Calculated properties

crystal; space group; system; theory; remark; calculated minimum vertical band gap [eV]; lab value
SnPbO2; P4mm; -1.5% biaxial strain in the (001) plane; PBE+D3(BJ); -; 1.759; -
GST (Ge2Sb2Te5); Cm; +3% uniaxial strain along [001], other dimensions held; DFT-PBEsol; doubtful: the gap is so narrow that the bands may be crossed or inverted; 0.175; unstrained Ge2Sb2Te5 (alloy, P-3m1): optical gap 0.57 eV (optical measurement)
Sr2LaTaO6; Pmm2; -; HSE06@PBE; -; 4.233; -
α-cesium lead triiodide; Pm-3m; at 1 GPa; HSE06@PBE; -; 1.641; -
HfZrSe4; -; 2D form; DFT-PBE; -; 0.427; -
M'-LuTaO4; P2/c; at 5 GPa; DFT-PBE; -; 4.330; -
Sc2SeTe2; -; 2D form, -2.4% uniaxial strain in its plane, at right angles to a shortest lattice vector; hybrid DFT (HSE06); -; 1.755; -
YScN2; P4/mmm; +1.8% shear strain between [001] and [110]; PBE0; -; 1.672; -
BiSbSe2I2; P21/m; -; GLLB-SC; -; 2.427; -
Ba3ZrHf2O9; P4/mmm; on the lattice of Ba3ZrTi2O9; DFT-PBEsol; -; 3.501; -
AgLi7O4; Cm; on the lattice of NaLi7O4; HSEsol; -; 3.739; -
InGa2P3; Imm2; at 4 GPa; DFT (LDA); -; 1.446; -
MgZnAsF; P3m1; -; HSE06@PBE; -; 1.990; -
Hf3ZrSe8; -; 2D form, +2.25% biaxial strain in its plane; PBE0@PBE; -; 2.371; -
BaTiO2S; P4/mmm; -; GW (G0W0 from PBE); -; 1.724; -
BAlP2; P-4m2; -; DFT-PBEsol; -; 0.589; -
LaYAl2O6; R32; +1% uniaxial strain along [0001], other dimensions held; HSE06@PBE; -; 6.758; -
Hf2SnSiO8; I-4m2; +1.5% biaxial strain in the (100) plane; PBE0@PBE; -; 5.886; -
La2ScAlO6; P4/mmm; at 7.5 GPa; HSE03; -; 4.193; -
Mo4Se7Te; Pm; +1.5% biaxial strain in the (001) plane; HSEsol; -; 1.483; -
AuCuO4F2; -; 2D form; DFT (r2SCAN); -; 1.266; -
trigonal tellurium; -; -; DFT (r2SCAN); -; 0.520; band gap 0.33 eV
trirutile-type magnesium tantalate; -; at 4 GPa; HSE06@PBE; -; 4.890; MgTa2O6 (P42/mnm) at ambient pressure: band gap 4.28 eV (absorption edge in optical transmission)
InGaSSe; -; 2D form, -0.5% biaxial strain in its plane; HSE06@PBE; -; 2.173; -